orthorhombic GaInO<sub>3</sub> [Cmc2<sub>1</sub>, No. 36] | MACE-MPA-0+D3(BJ) (machine-learned potential) | average volume per atom 12.8 A^3/atom; vs measured: GaInO3 (P63/mmc): volume 11.42 Å³/atom (diffraction)
orthorhombic SrBaLi<sub>2</sub>P<sub>2</sub> [Imm2, No. 44] | PBEsol | average volume per atom 23.2 A^3/atom
wurtzite aluminum arsenide, -3.6% uniaxial deformation along [0001] | PET-OMat-S (machine-learned potential) | average volume per atom 23.0 A^3/atom; vs measured: unstrained AlAs (F-43m): volume 22.67 Å³/atom (diffraction)
orthorhombic ZnHf<sub>2</sub>N [Cmcm, No. 63] | PBEsol | average volume per atom 14.7 A^3/atom
orthorhombic HgPb<sub>2</sub>STe<sub>2</sub> [Imm2, No. 44] | PBEsol | average volume per atom 28.7 A^3/atom
monoclinic NbRb<sub>2</sub>CsSe<sub>3</sub>Te [Cm, No. 8], +1% uniaxial deformation along [010] | HSE06 | average volume per atom 40.9 A^3/atom
tetragonal Sn<sub>8</sub>Ru<sub>3</sub>Co [P422, No. 89] | HSE06 | average volume per atom 18.9 A^3/atom
tetragonal Rb<sub>4</sub>OSe [P4/mmm, No. 123] | LDA | average volume per atom 30.7 A^3/atom
Ba2PI [R-3m] | AM05 | average volume per atom 39.9 A^3/atom
hexagonal GaSr<sub>3</sub>PO<sub>3</sub> [P6<sub>3</sub>/mmc, No. 194] | r²SCAN | average volume per atom 22.1 A^3/atom
Mg3ZnSe4 [R-3m], at 2.5 GPa | PET-OMat-S (machine-learned potential) | average volume per atom 19.8 A^3/atom
InAl3P3As [Pm] | GFN1-xTB (tight binding) | average volume per atom 22.6 A^3/atom
In2AlGaSe6 [P1] | r²SCAN | average volume per atom 27.5 A^3/atom
hexagonal Al<sub>7</sub>Sb [P-6m2, No. 187] | r²SCAN | average volume per atom 17.7 A^3/atom
trigonal cadmium nitride [P-3m1, No. 164] | PBEsol | average volume per atom 14.8 A^3/atom
monoclinic GeSi<sub>3</sub>C<sub>6</sub> [Cm, No. 8], pressure: 10 GPa | r2SCAN+SOC | average volume per atom 9.4 A^3/atom
tetragonal AlTaN [P4/nmm, No. 129] | LDA | average volume per atom 12.7 A^3/atom
YScAu2Ge2 [P3m1], -0.8% biaxial strain in the (0001) plane | MS-B86bl | average volume per atom 19.5 A^3/atom
IrPS [P213], +3.6% uniaxial strain along [001] | HSE03 | average volume per atom 15.4 A^3/atom
BaHgAsH [P4/nmm] | LDA | average volume per atom 20.7 A^3/atom
tetragonal ZnCdMg<sub>2</sub>Te<sub>4</sub> [P-4m2, No. 115], pressure: 6 GPa | r²SCAN | average volume per atom 29.3 A^3/atom
TiNb2V2N5 [P3m1] | PET-OMAD-S (machine-learned potential) | average volume per atom 9.5 A^3/atom
V2Ru [P-3m1] | r²SCAN | average volume per atom 13.2 A^3/atom
InAlTe3 [P21/m] | MACE-MPA-0+D3(BJ) (machine-learned potential) | average volume per atom 32.5 A^3/atom